GeSi₅ (space group I-4m2), (100) facet, film thickness: 3.9 Å, termination: H by PBE -> film thickness t between the outermost non-hydrogen atom centers 1.951 Å, closest contact distance among atoms other than hydrogen 2.352 Å
MgZnGe2Te6 (space group Pm) by HSE06 (remark: doubtful: it includes the strain energy of another functional's geometry) -> mixing energy relative to MgGeTe₃ and ZnGeTe₃ in the Pm structure 6.025 meV/atom
AlCu (space group P4/mmm), (110) facet, d_slab = 6.0 Å by LDA -> electron work function 4.5 eV
In₂GeSiO₇ (space group Cm) by MACE-MPA-0 (machine-learned potential) -> volume per atom 13 Å^3/atom
ordered W₀.₅Mo₀.₅Te₂ (space group P-6m2), Nb replacing W, 1 in every 4 substituted by PBEsol0 (remark: doubtful: the moment doesn't fit the electron count, so bands are partly filled on this k-mesh) -> calculated largest spacing between adjacent energy levels near the Fermi level 0.838 eV, calculated energy of the lowest unoccupied state relative to the highest occupied state 0.000 eV, total spin moment per cell 0.500 μ_B, largest local magnetic moment (spin contribution) 0.101 μ_B
ordered Ga₀.₂Al₀.₈N (space group R3m), O replacing N (site 1 of 5), 20% O doping by PBE -> calculated energy of the lowest unoccupied state relative to the highest occupied state 0.000 eV
xenotime YPO4 (space group I41/amd), (110) surface, 7.3 Å film by r2SCAN -> average nearest-neighbor distance 1.667 Å, extent of the slab's atomic coordinates along the surface normal 6.665 Å, minimum nearest-neighbour distance 1.529 Å
lead(IV) fluoride (space group I4/mmm), 2D sheet, 3 monolayers by PET-OMAD-S+D3(BJ) (machine-learned potential) -> cleavage energy Ecl 0.3 J/m^2
C49 TiSi2 (space group Cmcm), (001) surface, 8.9 Å film by PBE (remark: doubtful: it includes the strain energy of another functional's geometry) -> specific surface energy 1.5 J/m^2
In2GaAs2Sb (space group Imm2), (010) surface, 19.6 Å film by PBE -> conduction band minimum below the vacuum level 4.3 eV
Al₂NP (space group R3m) by PBE+D3(BJ) (remark: doubtful: it includes the strain energy of another functional's geometry) -> ΔHf -0.7 eV per atom
AlAg (space group P4/mmm) by PBE -> average DOS within approximately ±0.4 eV of the Fermi level 0.360 states/eV per atom, ΔH_mix from the Fm-3m end members Ag and Al -6.446 meV/atom
ordered Cd₀.₇₅Zn₀.₂₅Te₀.₅Se₀.₅ (space group Cmm2) by LDA -> ρ_calc 5.924 g/cc, average nearest-neighbor distance 2.558 Å, cell parameter a 8.628 Å, lattice parameter b 8.691 Å, c 6.099 Å, mean bond length at the Te site for 4-fold coordination 2.714 Å
β-gallium mononitride, (110) facet, d_slab = 4.9 Å by PBE -> valence band maximum below the vacuum level 5.6 eV [lab value: GaN (P63mc): ionisation energy = 7.5 eV (p-type; sum of electron affinity and band gap)]
face-centered cubic gold, (111) facet, d_slab = 7.1 Å by PBE+SOC -> calculated VBM–CBM gap 0.0 eV [lab value: bulk Au (Fm-3m): band gap = 0 eV (a metal, no gap)]
ZnGeN2 (space group P21/c), (010) surface, 6.4 Å film by PBEsol -> specific surface energy 1.4 J/m^2
ordered Hf₀.₅Ti₀.₅O₂ (space group P2/c), (010) facet, d_slab = 11.2 Å by PBE+U (remark: doubtful: it includes the strain energy of another functional's geometry) -> specific surface energy 1.3 J/m^2
LaFeSi (space group P4/nmm), (100) facet, d_slab = 4.0 Å by PBE (remark: doubtful) -> average DOS within approximately ±0.2 eV of the Fermi level 1.383 states/eV per atom
MnCoGe₂ (space group C2/m) by MACE-MPA-0 (machine-learned potential) -> ΔHf -0.2 eV per atom
Sc2AlN3 (space group C2/m) by PBE (remark: doubtful: it includes the strain energy of another functional's geometry) -> ΔHf -1.6 eV per atom
BiSb₃SeTe₅, 2D sheet by LDA -> conduction band minimum below the vacuum level 4.5 eV
2H-carborundum, (10-10) facet, film thickness: 13.4 Å, termination: H by HSEsol -> calculated Eg (direct) 3.873 eV [lab value: bulk SiC (3C, F-43m): smallest direct gap = 6.0 eV (298 K)]
MgSnP₂ (space group I-42d), neutral Mg vacancy, 32-atom host supercell, chemical potentials taken from the elemental phases by SevenNet-0 (machine-learned potential) -> ΔEf 3.1 eV
2H-molybdenum(IV) telluride, 2D sheet, 3 monolayers by r2SCAN+rVV10 -> calculated VBM–CBM gap 1.0 eV [lab value: MoTe2 (P63/mmc): optical gap = 1.1 eV (nanostructure, 1 layer, absorption spectrum)]
3R-tungsten(IV) sulfide (space group R3m), 2D sheet, 3 monolayers by HSE06@PBE -> calculated VBM–CBM gap 1.8 eV [lab value: WS2 (R3m): optical gap = 2.0 eV (nanostructure, 1 layer, 295 K, photoluminescence)]
HfGeSn₄N₈ (space group Pm) by PBEsol -> mixing energy relative to GeSn₂N₄ and HfSn₂N₄ in the P21/m structure 26.25 meV/atom
Ba₃HfNb₂O₉ (space group P4/mmm), neutral O vacancy (site 4 of 4), 30-atom host supercell, chemical potentials taken from the elemental phases by MACE-MPA-0 (machine-learned potential) -> ΔEf 5.8 eV
thorium digermanide (space group Cmcm) by PBEsol -> average DOS within approximately ±0.2 eV of the Fermi level 0.342 states/eV per atom
In₂AlSb₂As (space group Imm2), (100) facet, d_slab = 6.6 Å by PBEsol -> valence band maximum below the vacuum level 4.7 eV
alpha-anhydrous cadmium sulfate, (100) facet, d_slab = 9.9 Å by PBE -> calculated Eg (direct) 3.005 eV
Hf2GeSi3 (space group C2), (100) surface, 6.6 Å film by PBEsol -> average nearest-neighbor distance 2.630 Å, extent of the slab's atomic coordinates along the surface normal 4.568 Å, minimum nearest-neighbour distance 2.588 Å
CdHg3Se4 (space group P-42m), neutral Cd interstitial, under -0.5% of biaxial strain in the (001) plane, 32-atom cell, from the pure elements by PBEsol -> ΔEf 0.9 eV